Calculated properties

Formula  Space group  System  Theory  Remark  Result  observed
Ni1 Ru1 Sn4  #166  -  DFT-LDA  doubtful: it includes the strain energy of another functional's geometry  ΔHf -0.17 eV/atom  -
C3 Ta4 Ti2  #156  -  r²SCAN  -  mean density of states in a window of roughly ±0.2 eV centred on EF 0.697 states/eV per atom  -
C2 Ga1 Ni1 Ti4  #187  -  MACE-MPA-0 (machine-learned potential)  -  lowest optical phonon frequency at Γ (imaginary shown as negative) 66.68 cm-1  -
As2 Ca2 K1 Rb1  #99  -  GW (G₀W₀@HSE06)  -  calculated minimum direct band gap 2.655 eV  -
ordered Na0.5Rb0.5O  #44  -  GGA-PBEsol  -  CBM effective mass 0.69 m_e  -
Li2MgBr4  Cmmm  -  HSE  -  volume per atom 23.9 A^3/atom  -
silver aluminium oxide (AgAlO2)  #33  (001) biaxial strain, ε∥ = -3.6%, ε⊥ = 0  GGA-PBEsol  without LO-TO splitting  highest-frequency Γ mode without LO–TO splitting 898 cm-1  unstrained AgAlO2 (3-layer polytype, R-3m): highest zone-centre phonon = 711 cm⁻¹ (powder, Raman)
bismuth orthoniobate (BiNbO4)  #15  (001) biaxial strain, ε = -1%  HSE  -  volume per atom 13.0 A^3/atom  unstrained BiNbO4 (P-1): volume = 13.55 Å³/atom (diffraction)
K1 Lu1 Se2  #164  (10-10) biaxial strain, ε = -1%  GGA-PBEsol  -  E_strained − E_unstrained 1.481 meV per atom; average of the two in-plane principal stresses (tension taken as positive) -0.879 GPa  -
Cl3 Ge1 H4 N1  #146  at p = 1 GPa  DFT-LDA  -  volume per atom 15.0 A^3/atom  -
CsHSe  I4mm  -  HSE  -  calculated energy band gap 3.54 eV  -
N1 Nb1 Zr1  #129  -  SevenNet-l3i5 (machine-learned potential)  without LO-TO splitting  highest-frequency Γ mode without LO–TO splitting 534 cm-1  -
Cl4 Cs2 Mg1  #139  -  r²SCAN  -  calculated minimum direct band gap 5.814 eV  -
Ir2 Mn1 Ta1  #119  -  r²SCAN  not the ground state  lowest optical phonon frequency at Γ (imaginary shown as negative) 99.03 cm-1  -
LiCu3TiTe4  P-43m  +1.5% biaxial strain in the (111) plane  HSEsol+SOC  -  lowest optical phonon frequency at Γ (imaginary shown as negative) 57.06 cm-1  -
Ir1 Mn3  #223  -  r2SCAN-L  not the ground state  mean density of states in a window of roughly ±0.2 eV centred on EF 1.254 states/eV per atom; spin polarisation near the Fermi level 57.00 %; maximum local spin moment 2.014 μB  Ir1 Mn3 (phase not stated): ordered moment = 2.6 μB (for Mn)